DFT results

At the HSEsol level, orthorhombic KCN [Pmmn, orthorhombic] shows a cell length a of 4.162 Å, a unit-cell parameter b of 6.059 Å and a c-axis lattice parameter of 5.251 Å. Measurements on it find a = 4.187 Å (45 K, time-of-flight neutron powder diffraction, on the paper's own axes).